When an isolated sheet of orthorhombic germanium(II) sulfide (#62) (1 layer) is calculated with rev-vdW-DF2 (remark: doubtful), the cleaving energy is 0.52 J/m2. When V2RuFe (P4/mmm) is calculated with SevenNet-l3i5 (machine-learned potential), the compression modulus is 274 GPa. We ran PBE+D3(BJ) on an isolated sheet of monoclinic PtSiSe2TeS (#8) (1 layer) and found that its cleaving energy is 0.50 J/m2. When the (001) surface of orthorhombic Ta2NbSi6 (#21) (13.2 Å film) is calculated with PBE, the density of states within about 0.2 eV of the Fermi energy is 0.678 states/eV per atom. When fcc calcium metal is calculated with LDA, the mean atomic volume is 37.7 Å^3/atom. Experiment gives Ca (Fm-3m) a volume of 43.34 Å³/atom (diffraction). We ran HSE06@PBE on the (110) surface of HfZrO4 (I41/a) (7.1 Å film) and found that its electron affinity (EA) is 1.43 eV. When the (11-20) surface of GaBP2 (R3m) (3.5 Å film) is calculated with PBEsol, the electron affinity (EA) is 4.18 eV. We ran PET-OMat-S (machine-learned potential) on In3P2Sb (Pm) and found that its mean atomic volume is 29.5 Å^3/atom. When the (001) surface of monoclinic magnesium metasilicate (#12) (5.5 Å film) is calculated with PBEsol, the E_surf is 1.31 J/m2. We ran revPBE on the (001) surface of α-Sr2VO4 (19.2 Å film) and found that its electron work function is 1.29 eV. When a sheet of HfTaSe4 (C2/m) (1 layer) is calculated with LDA, the density of states within about 0.2 eV of the Fermi energy is 0.335 states/eV per atom. When monoclinic AlIn2GaP3As (#8) is calculated with r2SCAN, the calculated energy band gap is 1.13 eV. We ran PBE+D3(BJ) on a C-for-N substitution (next to 1 Ge and 2 Si) in rhombohedral Ge3Si3N8 (#146) (12.5% C) and found that its calculated width of the largest electronic gap close to EF is 1.698 eV and its calculated occupied-unoccupied gap is 0.000 eV. We ran PBEsol on a neutral In vacancy defect in rhombohedral InAl3O6 (#146) (40-atom cell) and found that its calculated width of the largest electronic gap close to EF is 3.618 eV and its calculated occupied-unoccupied gap is 0.025 eV. When an isolated sheet of monoclinic Tl4O3 (#11) (2 layers) is calculated with rev-vdW-DF2, the calculated Eg^dir is 1.141 eV. We ran PET-OMAD-S (machine-learned potential) on monoclinic InGa4As3Sb2 (#8) and found that its frequency of the lowest Γ-point optical mode (negative values denote imaginary frequencies) is 46.36 cm⁻¹.